First-principles data

## TiSiC2 [P3m1], -1% biaxial strain in the (0001) plane
DFT (PBEsol) results
volume per atom: 11.4 Å³/atom

## BiNi2Br [R-3m], at 2 GPa
PET-MAD-S 1.6 (machine-learned potential) results
volume per atom: 18.0 Å³/atom

## Y2La4O9 [C2/m]
DFT (PBE) results
volume per atom: 15.8 Å³/atom

## WMnO4 [Cmmm], spins ferromagnetic
DFT (PBEsol) results
volume per atom: 10.7 Å³/atom
measured: WMnO4 (P2/c): volume 11.58 Å³/atom (diffraction)

## Sn2Pb3Se2Te3 [I4mm], +3% uniaxial strain along [110]
DFT (PBE) results
volume per atom: 33.5 Å³/atom

## FeCoGeSi [P21]
DFT (PBE) results
volume per atom: 11.8 Å³/atom

## BaLaAl2Ge2 [Pmm2]
DFT (PBEsol) results
volume per atom: 25.1 Å³/atom

## AlGaCoPd [P4mm], at 8 GPa
PET-OMat-S (machine-learned potential) results
volume per atom: 12.7 Å³/atom

## Ga2PbO4 [Cc]
DFT (PBEsol) results
volume per atom: 15.0 Å³/atom
measured: Ga2PbO4 (P1): volume 15.07 Å³/atom (diffraction)

## In2Si2O7 [C2/m], at 5 GPa
DFT (PBE) results
volume per atom: 12.0 Å³/atom
measured: In2Si2O7 (C2/m) at ambient pressure: volume 11.89 Å³/atom (300 K, diffraction)

## AlNiRu2 [Fm-3m], at 8 GPa
DFT (PBEsol) results
volume per atom: 12.2 Å³/atom

## SnPtSe4 [P-3m1], -0.75% biaxial strain in the (0001) plane
rVV10 results
volume per atom: 24.2 Å³/atom

## PtNiSi2 [Pmc21]
DFT-LDA results
volume per atom: 13.1 Å³/atom

## TaMoS4 [P-6m2]
PBE+D3(BJ) results
volume per atom: 18.0 Å³/atom

## Cu2AgSb [P3m1]
DFT (PBE) results
volume per atom: 17.7 Å³/atom

## BiSbTe3 [P3m1]
r²SCAN+D3(BJ) results
volume per atom: 33.8 Å³/atom

## In2TeP [Imma], at 6 GPa
PBE+D3(BJ) results
volume per atom: 22.9 Å³/atom

## WMo3O12 [Pm]
rVV10 results
volume per atom: 12.9 Å³/atom

## NaCl-type LiI, at 4 GPa
r2SCAN meta-GGA results
volume per atom: 23.6 Å³/atom
measured: LiI (Fm-3m) at ambient pressure: volume 27.00 Å³/atom (diffraction)

## Zr3CN2 [C2/m], C2/m order with 50% unlike pairs
r2SCAN meta-GGA results
volume per atom: 12.4 Å³/atom

## ordered InSe0.5S0.5 [P-6m2]
PBE+D3(BJ) results
volume per atom: 27.7 Å³/atom

## SnGe2O6 [C2]
DFT (PBE) results
volume per atom: 15.6 Å³/atom

## HgMgNF [P3m1]
DFT (PBEsol) results
volume per atom: 15.9 Å³/atom

## GeSc2Se2Te2 [I-4m2], -0.75% biaxial strain in the (001) plane
DFT (PBEsol) results
volume per atom: 25.2 Å³/atom